{"formula": "SnGeO4", "sg": "P-3m1", "case": "+2% biaxial strain in the (0001) plane", "xc": "GW (G0W0@PBE)", "calculated E_g (direct) [eV]": 2.181}
{"formula": "KLaNb2O6", "sg": "#123", "xc": "r²SCAN+rVV10", "calculated energy band gap [eV]": 0.00}
{"formula": "Ni2GeSi", "sg": "#25", "case": "+3% strain along [100], no Poisson relaxation", "xc": "DFT (PBEsol)", "calculated energy band gap [eV]": 0.00}
{"formula": "HfZrTi2S8", "sg": "#35", "xc": "GFN1-xTB (tight binding)", "volume per atom [Å^3/atom]": 20.3}
{"formula": "InGaAlAs3", "sg": "#8", "xc": "DFT-LDA", "effective mass of electrons [m_0]": 0.04}
{"formula": "Si3CGe2", "sg": "#156", "case": "under biaxial strain of +2.25% in the (0001) plane, other dimensions fixed", "xc": "DFT (PBEsol)", "remark": "doubtful", "electronic DOS in a window of about ±0.2 eV centered on the Fermi energy [states/eV per atom]": 0.111}
{"formula": "tetragonal perovskite strontium zirconium trioxide", "xc": "r2SCAN meta-GGA", "orientationally averaged effective hole mass (harmonic average) [m_0]": 2.294}
{"formula": "La4Fe3O10", "sg": "#139", "xc": "MACE-MPA-0 (machine-learned potential)", "minimum optical phonon frequency ω_min at the Γ point (imaginary modes negative) [cm^-1]": -87.44}
{"formula": "Na2PdC2", "sg": "#164", "case": "under biaxial strain of +2.4% in the (0001) plane, other dimensions fixed", "xc": "DFT (PBEsol)", "total energy per atom referenced to zero strain [meV atom⁻¹]": 3.907, "half-trace of the in-plane stress tensor (compression negative) [GPa]": 1.444}
{"formula": "Fe6GaBi", "sg": "#187", "case": "antiferromagnetic order between adjacent (0001) planes", "xc": "r2SCAN meta-GGA", "electronic DOS in a window of about ±0.2 eV centered on the Fermi energy [states/eV per atom]": 0.815, "spin polarization near the Fermi level [%]": -13.88, "largest single-site spin moment (m_max) [μ_B]": 2.758, "relative energy vs. the run started from ferromagnetic order [meV per Fe atom]": 260.9}
{"formula": "La4PdZnO8", "sg": "#12", "xc": "DFT (PBE)", "remark": "doubtful: the gap is so narrow that the bands may be inverted", "orientationally averaged effective hole mass (harmonic average) [m_0]": 1.536}
{"formula": "Li2ScTa", "sg": "#25", "case": "+1.5% strain along [100], no Poisson relaxation", "xc": "vdW-DF2", "mean Fermi speed [10⁵ m/s]": 2.773, "total energy per atom referenced to zero strain [meV atom⁻¹]": 2.060, "uniaxial stress (tension positive) [GPa]": 1.710}
{"formula": "α-stannous sulfide", "case": "-3% (100) biaxial strain", "xc": "rev-vdW-DF2", "remark": "doubtful: the gap is so narrow that the bands may be crossed or inverted", "calculated E_g (direct) [eV]": 0.827, "lab value": "unstrained SnS (orthorhombic alpha, Pnma): smallest direct gap = 1.5 eV"}
{"formula": "GeSiO4", "sg": "#150", "case": "-2% (0001) biaxial strain", "xc": "r2SCAN meta-GGA", "lattice parameter a [Å]": 5.002, "c-axis lattice parameter [Å]": 8.943, "calculated density [g/cc]": 2.822, "nearest-neighbor distance averaged over all atoms [Å]": 1.659, "shortest bond length from O to its first coordination sphere [Å]": 1.603, "first-shell O bond distance (max.) [Å]": 1.741}
{"formula": "W2S3Se", "sg": "#8", "case": "at 4 GPa", "xc": "GFN1-xTB (tight binding)", "remark": "doubtful", "effective mass of electrons [m_0]": 0.58}
{"formula": "Cu2HN", "sg": "R3m", "xc": "r2SCAN meta-GGA", "calculated energy band gap [eV]": 0.00}
{"formula": "LiCo6N4", "sg": "#187", "xc": "DFT (PBE)", "volume per atom [Å^3/atom]": 8.5}
{"formula": "MgZnSe2", "sg": "#156", "case": "-1.6% (0001) biaxial strain", "xc": "HSE06@PBE", "calculated energy band gap [eV]": 2.70}
{"formula": "M'-YTaO4", "sg": "P2/c", "case": "started as P2/c", "xc": "HSE06 hybrid DFT", "calculated E_g (direct) [eV]": 6.020, "lab value": "YTaO4 (C2/c): band gap = 5.0 eV (transmittance)"}
{"formula": "Cs2SnCoO3", "sg": "#62", "xc": "PBE+U", "largest single-site spin moment (m_max) [μ_B]": 2.580}
{"formula": "Li2SnF6", "sg": "P-31m", "case": "+0.5% uniaxial strain along [11-20]", "xc": "r2SCAN meta-GGA", "remark": "without LO-TO splitting", "highest-frequency Γ mode without LO–TO splitting [cm^-1]": 572}
{"formula": "hafnium(IV) sulfide", "case": "two-dimensional structure", "xc": "DFT (PBE)", "lattice parameter a [Å]": 3.643, "nearest-neighbor distance averaged over all atoms [Å]": 2.552, "geometric thickness (center to center of the outermost atoms) [Å]": 2.889}
{"formula": "Co4SnP", "sg": "#187", "xc": "DFT (PBE)", "calculated density [g/cc]": 8.752, "nearest-neighbor distance averaged over all atoms [Å]": 2.375, "lattice parameter a [Å]": 4.061, "c-axis lattice parameter [Å]": 5.119, "mean distance between the tin site and the 11 closest atoms [Å]": 2.578}
{"formula": "Os2NiO6", "sg": "#166", "xc": "PBE+U", "lattice parameter a [Å]": 10.37, "c-axis lattice parameter [Å]": 11.03}